Calculated properties

r²SCAN predicts that TiHf2SiO8 [Pm] has a volume of 11 Å³ per atom.

MACE-MPA-0 (machine-learned potential) predicts that rock-salt LaN [Fm-3m] has a volume of 19 Å³ per atom. As measured, LaN (Fm-3m) has a volume of 18.50 Å³/atom (diffraction).